Calculated properties

PBE+D3(BJ) predicts that SnTeO₄ (space group Cmmm) has a formation energy of -1.09 eV per atom. r2SCAN gives Cd₂CaP₂ (space group P3̄m1) (3 GPa) a hole mass (harmonic mean over directions) of 0.215 m_e. HSE06 gives SnGeN2 (space group R3m) a calculated smallest direct gap of 2.149 eV. PBEsol gives HfZr2V2N5 (space group R-3m) (+4.5% biaxial strain in the (11-20) plane) a lattice constant c of 38.78 Å, a density of 8.030 g/cm³, a mean distance to the nearest neighbour of 2.172 Å, a shortest distance from V to its first shell of neighbours of 2.093 Å, a longest distance from V to its first shell of neighbours of 2.315 Å and a strain normal to the (11-20) plane of -2.920 %. PET-OMat-S (machine-learned potential) predicts that Heusler AlRu₂Ta has a bulk modulus of 233 GPa. TPSS gives Pt₅W₂Ta₃ (space group P4/mmm) (-2.25% (001) biaxial strain) a density of states within about 0.2 eV of the Fermi level of 0.666 states/eV per atom. PBE predicts that SnNbBa₂O₆ (space group P4/mmm) (-1.5% (001) biaxial strain) has a lattice constant a of 4.139 Å, a lattice constant c of 8.569 Å, a density of 6.587 g/cm³, a mean distance to the nearest neighbour of 2.215 Å, a shortest distance from Nb to its first shell of neighbours of 1.981 Å and a longest distance from Nb to its first shell of neighbours of 2.069 Å. MACE-MPA-0 (machine-learned potential) predicts that Ta₂HfZnO₈ (space group P2) (remark: without LO-TO splitting) has a highest zone-center phonon of 816 cm⁻¹. r2SCAN predicts that FeAl (space group Pm-3m) (+2% biaxial strain in the (001) plane) has a density of states within about 0.2 eV of the Fermi level of 1.036 states/eV per atom, a mean Fermi velocity of 3.418 10⁵ m/s, a spin polarisation near the Fermi level of -65.63 % and a largest spin moment on one atom of 2.131 μB. As measured, unstrained FeAl (Pm-3m) has an ordered moment of 0 μB (for Fe). LAK gives Ag₂YB₂C (space group I4/mmm) a density of states within about 0.2 eV of the Fermi level of 0.229 states/eV per atom. PBE gives CsCl-type AlCo a density of states within about 0.2 eV of the Fermi level of 0.422 states/eV per atom and a mean Fermi velocity of 3.152 10⁵ m/s. MACE-MPA-0 (machine-learned potential) predicts that SnHfSi₂O₈ (space group Pmmm) has a formation energy of -2.53 eV per atom. SevenNet-l3i5 (machine-learned potential) gives LuLaO₃ (space group P3m1) an elastic constant C11 of 191.6 GPa, an elastic constant C12 of 141.0 GPa, an elastic constant C13 of 75.97 GPa, an elastic constant C33 of 140.1 GPa and an elastic constant C44 of 56.08 GPa. LDA gives Mo₃TaS₄Se₄ (space group P3m1) (-1% (0001) biaxial strain) a density of states within about 0.4 eV of the Fermi level of 0.221 states/eV per atom. vdW-DF2 gives Ti₄HfC₂N₃ (space group R3m) (-1% (0001) biaxial strain) a density of states within about 0.2 eV of the Fermi level of 0.298 states/eV per atom. PBEsol gives Bi₆YNa (space group P4/mmm) (1.5 GPa) a volume of 28.3 Å³ per atom. PBE gives ZnSiP₂ (space group P3m1) a density of 3.298 g/cm³, a mean distance to the nearest neighbour of 2.267 Å, a lattice constant a of 3.791 Å, a lattice constant c of 6.288 Å and a mean distance from the P site to its 4 nearest neighbours of 2.336 Å. In experiments on ZnSiP2 (I-42d), the density is 3.39 g/cm³ (X-ray). PBE gives a sheet of In₄SSe₅ a calculated band gap of 0.47 eV. PBE predicts that Sc₂CdO₄ (space group Fd3̄m) has a calculated band gap of 2.74 eV. Tersoff (force field) predicts that SiGe (space group P3m1) (+1.2% biaxial strain in the (0001) plane) (remark: without LO-TO splitting) has a highest zone-center phonon of 490 cm⁻¹. In experiments on Si0.5Ge0.5 (diamond-type random alloy, Fd-3m), the highest zone-centre phonon is 490 cm⁻¹ (film, 300 K, Raman scattering). PBE gives AuTe₂I (space group Pmma) (+1.5% [001] uniaxial strain) an energy relative to the unstrained cell of 0.728 meV/atom and a uniaxial stress, positive in tension of 0.482 GPa. PBEsol gives Al₃Ti₃C₅ (space group P6₃/mmc) (-1% (0001) biaxial strain) a calculated band gap of 0.00 eV. PET-OMAD-S (machine-learned potential) gives AuScSTe (space group Pmm2) a shear modulus (Hill average) of 29.78 GPa, a Young's modulus (Hill average) of 73.95 GPa, a Poisson's ratio (Hill average) of 0.241, a longitudinal speed of sound in a polycrystal of 3.397 km/s, a transverse speed of sound in a polycrystal of 1.983 km/s and an elastic Debye temperature of 233.7 K. revPBE predicts that Cu₂NF (space group P4̄m2) has a bulk modulus of 89 GPa. r2SCAN gives NbFeCa₂O₆ (space group P4/mmm) a density of states within about 0.2 eV of the Fermi level of 0.184 states/eV per atom, a spin polarisation near the Fermi level of -18.21 % and a largest spin moment on one atom of 3.798 μB. TPSS gives HAuO2 (space group Pmn21) (at 10 GPa) a volume of 9.6 Å³ per atom. revPBE gives C15 Al₂La a density of states within about 0.2 eV of the Fermi level of 0.641 states/eV per atom. LDA gives CoFe₃ (space group Cmmm) (+1.5% [001] uniaxial strain) a mean Fermi velocity of 2.765 10⁵ m/s, a spin polarisation near the Fermi level of -6.37 %, a largest spin moment on one atom of 2.150 μB, an energy relative to the unstrained cell of 1.687 meV/atom and a uniaxial stress, positive in tension of 3.972 GPa. WC gives NbZn2 (space group Fd-3m) (on the lattice of ZrZn2) a density of states within about 0.2 eV of the Fermi level of 0.454 states/eV per atom. PET-MAD-S 1.6 (machine-learned potential) predicts that Al₃P₂As (space group Pmm2) (shear strain of +2.4% between the [001] and [100] directions) has an energy relative to the unstrained cell of 2.325 meV/atom and a shear stress of 1.438 GPa. PET-OMat-S (machine-learned potential) gives FeCrB₈ (space group C2/m) a volume of 7.4 Å³ per atom. PBEsol gives TiSnPb₂O₆ (space group P4mm) a volume of 13.2 Å³ per atom.